Computed values

Nb₃CaO₆ in Immm, no. 71 / v2-sregTM / average DOS within approximately ±0.4 eV of the Fermi level 0.371 states/eV per atom
Mo₂Ti, slab cut parallel to the (110) plane, about 11 Å thick, with Al for the outermost Ti / HSE12s+SOC / work function φ 4.50 eV
Au₄Y₂Mg₃ in P3̄m1, no. 164, (112̄0) surface, 9.5 Å film / MS0 (remark: doubtful) / average DOS within approximately ±0.2 eV of the Fermi level 0.568 states/eV per atom
NiUB₄ in I4/mmm, no. 139, substitutional C impurity at the B site (3-fold site), 1 in 32 / DFT (LDA) / average DOS within approximately ±0.4 eV of the Fermi level 0.982 states/eV per atom / degree of spin polarisation around EF 20.94 % / net spin magnetic moment per cell 6.444 Bohr magnetons / highest spin magnetic moment among all atomic sites 0.702 Bohr magnetons
ZnAuGe in F4̄3m, no. 216, (110) surface, 6.4 Å film / r²SCAN+SOC / work function φ 4.59 eV
Ge2STe in Pmc21, sheet, 1 layer / rVV10 / E_vac − E_VBM 4.60 eV
PtLaGe₂ in Cmcm, no. 63, (001) surface, 6.6 Å film / SG4 / average DOS within approximately ±0.2 eV of the Fermi level 0.817 states/eV per atom
IrRh2Al4 in Cmmm / hybrid DFT (HSE06) / formation enthalpy -1.10 eV atom⁻¹
Mo₇V₅ in C2/m, no. 12 / DFT (PBEsol) / bulk modulus B 248 GPa
Ta₈Ti₈C₁₅N in Fmm2, no. 42 / HISS / average DOS within approximately ±0.4 eV of the Fermi level 0.210 states/eV per atom
ordered GaSb₀.₂₅As₀.₇₅ in Amm2, no. 38 / PBEsol+D3(BJ) / computed Eg 0.00 eV; vs experiment: GaSb0.25As0.75 (alloy, F-43m): band gap 1.08 eV (film, 300 K, photoemission)
GeS2 in I-42d, Ru substituting for Ge, 1 in 10 / hybrid DFT (HSE06) / computed max. energy gap near EF 1.554 eV / computed E_LUMO − E_HOMO 1.554 eV; vs experiment: undoped GeS2 (amorphous): optical gap 3.2 eV (298 K, approximate)
Nb₂TaGe₆ in C222, no. 21, substitutional Sn impurity at the Ta site, 1 in 4 / DFT (PBEsol) / substitution energy E_sub 3.73 eV
Zn₅S₂SeTe₂ in R3m, no. 160 / hybrid DFT (HSE06) / a 4.084 Å / length of lattice vector c 50.05 Å / crystal density 4.997 g/cm^3 / nearest-neighbor distance averaged over all atoms 2.454 Å / shortest interatomic contact 2.339 Å
MgIrGe in P-62m, Al substituting for Ge (next to 3 Ir and 6 Mg), 1 in 9 / MS-PBEl (remark: doubtful: it includes the strain energy of another functional's geometry) / substitution energy E_sub 0.30 eV
ThAsS in P4/nmm, no. 129, (101) surface, 10.7 Å film / PET-OMat-S (machine-learned potential) / E_surf 0.77 J m⁻²
chromium tetraboride in Pnnm, no. 58 / r²SCAN+rVV10 / mean atomic volume 7.3 Å³/atom; vs experiment: CrB4 (Immm): volume 7.45 Å³/atom (diffraction)
TiZrHfTe₃Se₃ in Cm, no. 8 / r²SCAN+rVV10 / average DOS within approximately ±0.4 eV of the Fermi level 0.277 states/eV per atom
ZrTeS₄ in P2/m, no. 10 / HSE06+D3 / computed Eg 1.53 eV
RhLiNa₂H₆ in Fm3̄m, no. 225, (110) surface, 7.6 Å film / hybrid DFT (HSE06) / computed Eg (direct) 3.847 eV
AlTlAg₂S₄ in I4̄, no. 82, substitutional Ge impurity at the Al site, 1 in 4 / hybrid DFT (HSE06) (remark: doubtful: a missing or small moment may come from starting with too little spin, or none) / computed E_LUMO − E_HOMO 0.000 eV
AlZn₃Y₄ in Pmmm, no. 47, substitutional Zr impurity at the Y site (next to 2 Al and 6 Zn), 1 in 16 / optB88-vdW (remark: doubtful: it includes the strain energy of another functional's geometry) / substitution energy E_sub 0.52 eV
Mo7Cr in R-3m, W substituting for Cr, 1 in 4 / DFT (r2SCAN) / a 8.842 Å / length of lattice vector c 10.84 Å / average nearest-neighbor distance at the 8-coordinate dopant site 2.715 Å / atomic volume change ΔΩ/Ω0 0.870 %
Ti5Pt5Ge3Si2 in R3m, Au substituting for Pt (site 2 of 5), 6.67% Au / BLYP (remark: doubtful) / net spin magnetic moment per cell 0.988 Bohr magnetons / highest spin magnetic moment among all atomic sites 0.246 Bohr magnetons